Computed values

formula & symmetry & case & functional & remark & result & lab value \\
\hline
orthorhombic Ni$_{25}$Y$_4$Zr & Cmmm & - & DFT (PBE) & - & volume per atom 13.4 Å^3/atom & - \\
orthorhombic Al$_2$LuO$_6$Y & Imm2 & - & MACE-MPA-0+D3(BJ) (machine-learned potential) & - & Hill-averaged shear modulus G$_H$ 88.59 GPa; aggregate Young's modulus Y (VRH) 229.7 GPa; VRH Poisson's ratio 0.297; isotropic aggregate V$_P$ 6.682 km s⁻¹; isotropic aggregate V$_S$ 3.593 km s⁻¹; θ$_D$ from the mean sound velocity 554.1 K & - \\
B2 AuMg & - & under an applied pressure of 5 GPa & EAM (force field) & - & volume per atom 18.2 Å^3/atom & AuMg (Pm-3m) at ambient pressure: volume = 17.31 Å³/atom (diffraction) \\
Y2Sc5GaN8 & C222 & - & PET-OMat-S (machine-learned potential) & - & volume per atom 12.2 Å^3/atom & - \\
Ti4O5 & I4/m & at 3 GPa & PET-OMAD-S (machine-learned potential) & - & volume per atom 9.7 Å^3/atom & - \\
rhombohedral ordered Sn$_{0.25}$Si$_{0.25}$Ge$_{0.5}$ & R3m & - & DFT (PBEsol) & - & a 4.121 Å; c lattice constant 20.26 Å; ρ$_{calc}$ 4.882 g/cm3; average nearest-neighbour interatomic distance 2.464 Å & - \\
ferroelectric LiNbO3 & R3c & +2.25% shear strain between [1-100] and [0001] & HSE06@PBE & - & calculated E$_g$ (direct) 5.411 eV & unstrained LiNbO3 (R3c): smallest direct gap = 3.8 eV (single crystal, optical absorption) \\
trigonal In$_5$N$_6$Y & P31m & - & GFN1-xTB (tight binding) & - & bulk modulus B 60 GPa & - \\
trigonal CdMg$_3$O$_6$Zn$_2$ & P31m & - & DFT (PBEsol) & - & electron effective mass m* 0.22 m₀ & - \\
monoclinic ordered Si$_{1.5}$Ge$_{0.5}$C & Cm & biaxial ε$_∥$ = -1.6%, (001) plane & PET-MAD-S 1.6 (machine-learned potential) & - & volume per atom 12.8 Å^3/atom & - \\
orthorhombic Ge$_6$Si$_5$Sn & Pmm2 & - & GFN1-xTB (tight binding) & - & Hill-averaged shear modulus G$_H$ 36.07 GPa; aggregate Young's modulus Y (VRH) 93.25 GPa; VRH Poisson's ratio 0.293; theoretical Vickers hardness (H$_v$, empirical model) 5.446 GPa; isotropic aggregate V$_P$ 5.516 km s⁻¹ & - \\
rock-salt SbSc & - & - & PET-OMAD-S (machine-learned potential) & - & enthalpy of formation -0.99 eV/atom & formation enthalpy = -1.161 eV/atom (298 K, direct synthesis calorimetry) \\
perovskite potassium zinc fluoride & Pm-3m & uniaxial [001] strain of -1.5% & DFT (r2SCAN) & - & volume per atom 13.2 Å^3/atom & unstrained KZnF3 (Pm-3m): volume = 13.29 Å³/atom (diffraction) \\
Pb3Zr2O7 & I4/mmm & at 12 GPa & mBJ & - & calculated E$_g$ (direct) 3.069 eV & - \\
rhombohedral CaHgMg$_2$O$_4$ & R3m & - & DFT (LDA) & - & calculated E$_g$ (direct) 1.360 eV & - \\
rhombohedral O$_3$TiV & R3c & biaxial ε$_∥$ = -2%, (10$\bar{1}$0) plane & PET-OMat-S+D3(BJ) (machine-learned potential) & - & energy relative to the unstrained structure 6.892 meV per atom; average in-plane normal stress (+ tensile, − compressive) -5.201 GPa & - \\
WVSe4 & P-6m2 & on the lattice of WMoSe4 & PBE+D3(BJ) & - & average DOS within approximately ±0.2 eV of the Fermi level 0.234 states/eV per atom; spin polarization ratio near the Fermi energy -26.76 %; largest on-site spin moment 0.834 μ_B & - \\
TaCo2 & I4/mmm & at 9 GPa & DFT (PBEsol) & - & ρ$_{calc}$ 13.51 g/cm3; average nearest-neighbour interatomic distance 2.523 Å; mean bond length between the Co site and its 12 nearest neighbours 2.632 Å & TaCo2 (α, MgZn2 type, P63/mmc) at ambient pressure: density = 12.73 g/cm³ (X-ray density, X-ray diffraction) \\
PtCu & Pm-3m & at 12 GPa & WC & - & volume per atom 12.7 Å^3/atom & - \\
CeRhCd2In3 & P-4m2 & +1% biaxial strain in the (100) plane & DFT (PBEsol) & - & magnetization M 0.09 μB per atom & - \\
monoclinic ordered Mg$_{0.25}$Zn$_{0.75}$O & Cm & biaxial ε$_∥$ = -2.4%, (100) plane & HSE06@PBE & - & calculated E$_g$ (direct) 3.116 eV & Mg0.25Zn0.75O (alloy, P63mc): band gap = 3.83 eV (film, optical absorption) \\
monoclinic AlIn$_3$N$_6$Sc$_2$ & Cm & - & DFT (PBE) & - & volume per atom 11.8 Å^3/atom & - \\
orthorhombic As$_2$CsGeNa & Ima2 & - & DFT (PBE) & - & calculated energy band gap 0.77 eV & - \\
sylvanite AgAuTe$_4$ & - & - & DFT (PBEsol) & - & a 8.849 Å; b-axis length 4.366 Å; c lattice constant 10.11 Å; ρ$_{calc}$ 8.389 g/cm3; average nearest-neighbour interatomic distance 2.700 Å; conventional unit cell angle β 124.3 deg & b = 4.478 Å (X-ray structure refinement, on the paper's own axes), density = 8.161 g/cm³ (sylvanite) \\
SnCdSeTe & R3m & on the lattice of SnZnSeTe & PBE+D3(BJ) & - & calculated energy band gap 0.00 eV & - \\
trigonal S$_4$SnTi & P$\bar{3}$m1 & biaxial ε$_∥$ = +0.8%, (0001) plane & PET-MAD-S 1.6+D3(BJ) (machine-learned potential) & - & lowest ω$_{opt}$(Γ) (< 0 if imaginary) 32.94 1/cm & - \\
PtPdSi2 & Pmc21 & +3.6% biaxial strain in the (010) plane, other dimensions held & DFT (r2SCAN) & - & average nearest-neighbour interatomic distance 2.451 Å; shortest Si–X distance (X in the first shell) 2.425 Å; maximum distance from Si to its first-shell neighbors 2.946 Å & - \\
trigonal PbSeTeZn & P3m1 & - & WC & - & electron effective mass m* 0.39 m₀ & - \\
C & - & free-standing 2D crystal, uniaxial ΔL/L$_0$ = -2% along the in-plane direction orthogonal to a shortest lattice vector & DFT (PBE) & without LO-TO splitting & highest-frequency Γ mode without LO–TO splitting 1621 1/cm & - \\
rhombohedral BiFeO$_3$ & - & +3% (0001) biaxial strain, out-of-plane dimension fixed & MS2 & - & largest on-site spin moment 2.051 μ_B & unstrained BiFeO3 (perovskite, R3c): ordered moment = 3.7 μB (for Fe, neutron diffraction) \\
rhombohedral Al$_2$LaO$_6$Y & R32 & under an applied pressure of 8 GPa & DFT (PBE) & - & volume per atom 10.4 Å^3/atom & - \\
hexagonal BrCaH & P6$_3$/mmc & - & SCAN & - & volume per atom 19.0 Å^3/atom & BrCaH (P4/nmm): volume = 19.62 Å³/atom (diffraction) \\